Computed values

At the LDA level, the (110) TiCo surface in Pm-3m (slab thickness = 12.5 Å) shows a net moment of 0.00 μB per atom.

According to SevenNet-l3i5 (machine-learned potential), neutral Li on the Ta site (Li_Ta) in Li2TaNbO6 in R3 (40-atom supercell, referenced to the pure elements) has a defect formation energy of 12.09 eV.

At the r²SCAN level, the (001) surface of BiPO4 in Cmcm (14.4 Å film) shows a computed band gap of 4.40 eV. In experiments on bulk BiPO4 (P21/c), the band gap is 4.49 eV (powder, diffuse reflectance).

At the MACE-MPA-0 (machine-learned potential) level, AlB2N2P in Imm2 shows a lowest optical phonon at the zone centre (negative if imaginary) of 160.3 cm⁻¹.

At the r²SCAN level, a neutral In vacancy (site 4 of 4) in In4Ga2P3As3 in P1 (24-atom cell, from the pure elements) (remark: doubtful: it includes the strain energy of another functional's geometry) shows a defect formation energy of 4.20 eV.

According to PBEsol, the (001) La2SO6 surface in C2/c (slab thickness = 15.9 Å) has an electron affinity of 0.96 eV.

At the PBEsol level, chalcopyrite CuInS2 in I-42d shows a volume of 20.8 Å³ per atom. When it is measured, the volume is 21.20 Å³/atom (diffraction).

According to r²SCAN, HfTi6N7 in I4/mmm has a density of states within about 0.4 eV of the Fermi level of 0.410 states/eV per atom.

According to PBEsol, the (11-20) ordered Sn0.5Ge0.25Si0.25 surface in R3m (hydrogen-terminated film, 8.7 Å thick) (remark: doubtful: it includes the strain energy of another functional's geometry) has a surface energy relative to the bulk and H2 molecules of 0.358 J/m².

According to LDA, the (010) La3Pb7 surface in Cmmm (slab thickness = 13.0 Å) (remark: doubtful) has a density of states within about 0.2 eV of the Fermi level of 0.488 states/eV per atom.

According to PBE+D3(BJ), a nanosheet of InGa5Te6 in Cm (2-layer) has an electron affinity of 3.72 eV.

At the PBE level, a neutral C-on-W antisite (site 2 of 2) in WSiC2 in P3m1 (32-atom cell, from the pure elements) (remark: doubtful: it includes the strain energy of another functional's geometry) shows a defect formation energy of 1.60 eV.

According to PBE, A15 V3Al has a largest spin moment on one atom of 0.182 μB.

At the LDA level, a nanosheet of SnPt2S3Se3 in Cm (2-layer) (remark: doubtful) shows an ionization potential of 5.54 eV.

At the PBEsol level, tellurium in Pm-3m shows a density of states within about 0.4 eV of the Fermi level of 0.586 states/eV per atom.

At the BLYP level, Cu2AlInF8 in Immm (remark: doubtful) shows a density of states within about 0.4 eV of the Fermi level of 0.253 states/eV per atom and a spin polarisation near the Fermi level of -28.83 %.

According to LDA, the (010) surface of TaNbAsP in Imm2 (3.4 Å film) has a density of states within about 0.2 eV of the Fermi level of 0.652 states/eV per atom.

At the PBEsol level, neutral Zn on the Al site (Zn_Al) in gahnite (zinc aluminate) (28-atom supercell, referenced to the pure elements) shows a defect formation energy of 6.00 eV.

At the r²SCAN level, the (110) Li2PdAl surface in F-43m (slab thickness = 10.8 Å) (remark: doubtful) shows a density of states within about 0.2 eV of the Fermi level of 0.364 states/eV per atom.

According to rev-vdW-DF2, a substitutional I impurity at the Te site (I_Te) (next to 3 Sb) in ScGe2SbTe5 in P3m1 (5% I substitution) (remark: doubtful) has a net spin moment of the cell of 0.324 μB and a largest spin moment on one atom of 0.025 μB.

At the PBEsol level, EuAg4Au in Cmmm shows an energy of formation of -0.24 eV per atom.

At the PBEsol level, the (100) surface of LiSiNO in Pca21 (5.2 Å film) shows an electron affinity of 2.41 eV.

According to PBE, TiTaAl4 in Amm2 has a density of states within about 0.4 eV of the Fermi level of 0.424 states/eV per atom.

At the r²SCAN+D3(BJ) level, V substituting for Hf (next to 4 S and 2 Se) in Hf3ZrS5Se3 in Cm (1 in 6) shows a substitution energy of 2.90 eV.

At the HSE06 level, the (11-20) LiAgCl2 surface in R3m (slab thickness = 8.0 Å) shows a computed band gap of 4.36 eV.

At the PBEsol level, Mg5HgSTeSe4 in Cm shows a mean electron mass of 0.16 electron masses.

At the PBE level, the (010) zinc silicate surface in Pbam (slab thickness = 4.7 Å) shows an electron affinity of 3.43 eV.

At the PBEsol level, Ga substituting for Si in Pt2GeSi in P21/m (1 in 8) shows a density of states within about 0.4 eV of the Fermi level of 0.246 states/eV per atom.

According to MACE-MPA-0 (machine-learned potential), a neutral vacant Nb site (Va_Nb) in lithium niobite in P63/mmc (32-atom supercell, referenced to the pure elements) has a defect formation energy of 1.79 eV.

At the HSE06@PBE level, the (11-20) CdZnSeTe surface in R3m (slab thickness = 6.4 Å) shows an ionization potential of 5.96 eV.

According to HSE06@PBE, a (11-20)-oriented slab of yttrium orthoaluminate (~11 Å thick, indexed on the ordered crystal's axes, outermost O replaced by Se) has a computed band gap of 3.88 eV.

At the r²SCAN level, ordered TlCl0.5Br0.5 in R-3m (remark: doubtful) shows a mean electron mass of 0.32 electron masses.